Simulation summary

| Compound | Symmetry | Case | measured | Functional | Result |
|---|---|---|---|---|---|
| S1 Se3 Sn5 Te1 | R3m | at 1 gigapascals | - | PBEsol | lattice constant a 4.205 Å; lattice constant c 51.27 Å; density 6.281 g/cm³; mean distance to the nearest neighbour 2.946 Å; shortest distance from Se to its first shell of neighbours 2.954 Å; longest distance from Se to its first shell of neighbours 2.966 Å |
| ordered TiBr₂.₅Cl₀.₅ | Amm2 | - | - | HSE06+D3 | lattice constant a 5.921 Å; lattice constant b 11.85 Å; lattice constant c 6.670 Å; density 3.765 g/cm³; mean distance to the nearest neighbour 2.485 Å |
| β-tridymite SiO₂ | - | - | a = 5.03, c = 8.22 Å (high tridymite, high-temperature form), density = 2.2 g/cm³ (high tridymite, high-temperature form) | r2SCAN | lattice constant a 5.236 Å; lattice constant c 8.541 Å; density 1.968 g/cm³; mean distance to the nearest neighbour 1.603 Å |
| Cs2NaTiCl6 | Fm-3m | at 3 GPa | Cs2NaTiCl6 (Fm-3m) at ambient pressure: a = 10.394 Å (X-ray powder diffraction) | r2SCAN | lattice constant a 10.07 Å; density 3.568 g/cm³; mean distance to the nearest neighbour 2.656 Å; shortest distance from Ti to its first shell of neighbours 2.399 Å; longest distance from Ti to its first shell of neighbours 2.399 Å; change in volume -9.176 % |
| Au4 In1 Sb3 | Cmmm | biaxial ε_∥ = -1.5%, (010) plane | - | r2SCAN | lattice constant a 7.947 Å; lattice constant b 11.49 Å; lattice constant c 3.963 Å; density 11.64 g/cm³; mean distance to the nearest neighbour 2.805 Å; shortest distance from Au to its first shell of neighbours 2.804 Å |
| TlI-type SnS | - | uniaxial strain ∥ [010]: +0.8% | unstrained SnS (herzenbergite, Pnma): density = 5.22 g/cm³ | r²SCAN+rVV10 | lattice constant a 4.062 Å; lattice constant b 11.65 Å; lattice constant c 4.065 Å; density 5.204 g/cm³; mean distance to the nearest neighbour 2.578 Å; shortest distance from Sn to its first shell of neighbours 2.578 Å |
| Co1 Ir1 O8 Sb2 | P1̄ | biaxial ε_∥ = -0.75%, (010) plane | - | r2SCAN | lattice constant a 4.521 Å; lattice constant b 5.316 Å; lattice constant c 5.925 Å; density 7.793 g/cm³; mean distance to the nearest neighbour 1.917 Å; shortest distance from O to its first shell of neighbours 1.826 Å |
| YZnSn | P63/mmc | +0.5% biaxial strain in the (0001) plane | - | r2SCAN | lattice constant a 4.576 Å; density 6.688 g/cm³; mean distance to the nearest neighbour 2.840 Å |
| Fe1 Sc4 | I4/m | uniaxial strain ∥ [001]: +3% | - | r2SCAN | lattice constant a 8.041 Å; lattice constant c 3.290 Å; density 3.680 g/cm³; mean distance to the nearest neighbour 2.709 Å; shortest distance from Fe to its first shell of neighbours 2.709 Å; longest distance from Fe to its first shell of neighbours 2.709 Å |
| Au1 Ir3 Y4 | P4/mmm | - | - | r2SCAN | lattice constant a 3.397 Å; lattice constant c 14.37 Å; density 11.31 g/cm³; mean distance to the nearest neighbour 2.966 Å; shortest distance from Y to its first shell of neighbours 2.933 Å; longest distance from Y to its first shell of neighbours 3.468 Å |
| Ag6Ge2O7 | P21 | - | a = 5.371, b = 9.983, c = 16.225 Å (crystal structure determination, on the paper's own axes) | HSE06 | lattice constant a 5.494 Å; lattice constant b 9.982 Å; lattice constant c 16.50 Å; density 6.640 g/cm³; mean distance to the nearest neighbour 1.935 Å; β of the conventional cell 90.29 ° |
| Al3 Ga3 N2 P4 | P3m1 | - | - | HSE06 | lattice constant a 3.609 Å; lattice constant c 18.00 Å; density 3.616 g/cm³; mean distance to the nearest neighbour 2.152 Å; shortest distance from P to its first shell of neighbours 2.274 Å; longest distance from P to its first shell of neighbours 2.356 Å |
| Cl2 O1 | I4₁/amd | at 2 gigapascals | - | HSE06+D3 | lattice constant a 7.422 Å; lattice constant c 8.982 Å; density 2.333 g/cm³; mean distance to the nearest neighbour 1.680 Å; shortest distance from O to its first shell of neighbours 1.680 Å; longest distance from O to its first shell of neighbours 1.680 Å |
| Hg2 S2 Sn1 Te1 | I4/mmm | at 4.5 gigapascals | - | r2SCAN | lattice constant a 4.147 Å; lattice constant c 16.29 Å; density 8.434 g/cm³; mean distance to the nearest neighbour 2.640 Å; shortest distance from Sn to its first shell of neighbours 2.712 Å; longest distance from Sn to its first shell of neighbours 2.933 Å |
| Cs3 O4 Rh1 | I4/mmm | - | - | r2SCAN | lattice constant a 6.831 Å; lattice constant c 7.770 Å; density 5.181 g/cm³; mean distance to the nearest neighbour 2.320 Å |
| Co4 Fe4 Ga4 Nb1 Ta3 | P4̄3m | biaxial ε_∥ = -1.5%, (111) plane | - | PBEsol | lattice constant a 5.826 Å; density 11.54 g/cm³; mean distance to the nearest neighbour 2.505 Å; shortest distance from Ga to its first shell of neighbours 2.501 Å; longest distance from Ga to its first shell of neighbours 2.580 Å; strain normal to the (111) plane 1.224 % |
| As2 Sc3 Se1 | P3̄m1 | - | - | r2SCAN | lattice constant a 3.876 Å; lattice constant c 9.507 Å; density 4.883 g/cm³; mean distance to the nearest neighbour 2.710 Å |
| Ir1 Te3 Y4 | Cmmm | - | - | r2SCAN | lattice constant a 8.847 Å; lattice constant b 12.31 Å; lattice constant c 4.217 Å; density 6.731 g/cm³; mean distance to the nearest neighbour 2.930 Å |
| CO2 | Pbcn | at 1 GPa | CO2 (solid, Pa-3) at ambient pressure: density = 1.56 g/cm³ (solid) | HSE06+D3 | lattice constant a 4.688 Å; lattice constant b 6.194 Å; lattice constant c 5.762 Å; density 1.747 g/cm³; mean distance to the nearest neighbour 1.161 Å; shortest distance from O to its first shell of neighbours 1.161 Å |
| Al2 In1 N4 Sc1 | P3m1 | uniaxial strain ∥ [0001]: -2% | - | PBEsol | lattice constant a 3.328 Å; lattice constant c 10.44 Å; density 4.474 g/cm³; mean distance to the nearest neighbour 1.942 Å; shortest distance from In to its first shell of neighbours 2.078 Å; longest distance from In to its first shell of neighbours 2.188 Å |
| Be2Zn5S7 | R3m | +1% biaxial strain in the (0001) plane | - | HSE06 | lattice constant a 3.756 Å; lattice constant c 63.99 Å; density 3.628 g/cm³; mean distance to the nearest neighbour 2.255 Å; shortest distance from S to its first shell of neighbours 2.091 Å; longest distance from S to its first shell of neighbours 2.343 Å |
| ZrRh4Ga3 | R-3m | +1% biaxial strain in the (0001) plane | - | r2SCAN | lattice constant a 4.402 Å; lattice constant c 21.05 Å; density 10.04 g/cm³; mean distance to the nearest neighbour 2.569 Å; shortest distance from Zr to its first shell of neighbours 2.705 Å; longest distance from Zr to its first shell of neighbours 3.068 Å |
| C1 N2 Nd2 O2 | P3̄m1 | - | a = 3.884, c = 8.311 Å (powder X-ray diffraction) | PBEsol | lattice constant a 3.832 Å; lattice constant c 8.222 Å; density 5.724 g/cm³; mean distance to the nearest neighbour 1.847 Å |
| Mg2 Mn1 S8 Sc3 | R3̄m | at 3 gigapascals | - | PBEsol | lattice constant a 7.343 Å; lattice constant c 17.78 Å; density 2.969 g/cm³; mean distance to the nearest neighbour 2.420 Å; shortest distance from Sc to its first shell of neighbours 2.518 Å; longest distance from Sc to its first shell of neighbours 2.537 Å |
| Ge4 Hf1 Ni4 Zr2 | Immm | - | - | r2SCAN | lattice constant a 3.913 Å; lattice constant b 6.477 Å; lattice constant c 12.92 Å; density 8.988 g/cm³; mean distance to the nearest neighbour 2.493 Å |
| Mn3FeCo4 | P4/mmm | - | - | PBEsol | lattice constant a 2.808 Å; lattice constant c 11.25 Å; density 8.540 g/cm³; mean distance to the nearest neighbour 2.427 Å |
| C8 Mo1 Si6 Ti1 | R3m | at 20 gigapascals | - | r2SCAN | lattice constant a 3.027 Å; lattice constant c 61.40 Å; density 4.176 g/cm³; mean distance to the nearest neighbour 1.857 Å; shortest distance from Ti to its first shell of neighbours 1.934 Å; longest distance from Ti to its first shell of neighbours 2.040 Å |
| Cd6 Hg2 S7 Se1 | P3m1 | biaxial ε_∥ = -1%, (112̄0) plane | - | HSE06 | lattice constant a 4.179 Å; lattice constant c 27.07 Å; density 5.536 g/cm³; mean distance to the nearest neighbour 2.553 Å; shortest distance from Cd to its first shell of neighbours 2.544 Å; longest distance from Cd to its first shell of neighbours 2.612 Å |
| Cd1 Ga1 Rh8 Sc4 Zn2 | I4/mmm | - | - | r2SCAN | lattice constant a 6.254 Å; lattice constant c 12.46 Å; density 8.965 g/cm³; mean distance to the nearest neighbour 2.677 Å |
| S1 Se5 Sn5 Te4 | P3m1 | - | - | r²SCAN+D3(BJ) | lattice constant a 3.918 Å; lattice constant c 32.02 Å; density 5.971 g/cm³; mean distance to the nearest neighbour 2.785 Å; shortest distance from Te to its first shell of neighbours 2.897 Å; longest distance from Te to its first shell of neighbours 2.907 Å |
| Ge1 Se2 | Fdd2 | biaxial ε_∥ = +1.2%, (100) plane | unstrained Ge1 Se2 (orthorhombic): density = 4.345 g/cm³ | r2SCAN | lattice constant a 12.34 Å; lattice constant b 24.16 Å; lattice constant c 7.469 Å; density 4.127 g/cm³; mean distance to the nearest neighbour 2.370 Å; shortest distance from Se to its first shell of neighbours 2.365 Å |
| Hf3NbCN3 | Amm2 | -1.5% biaxial strain in the (001) plane | - | r2SCAN | lattice constant a 3.151 Å; lattice constant b 6.314 Å; lattice constant c 9.119 Å; density 12.49 g/cm³; mean distance to the nearest neighbour 2.215 Å; shortest distance from C to its first shell of neighbours 2.200 Å |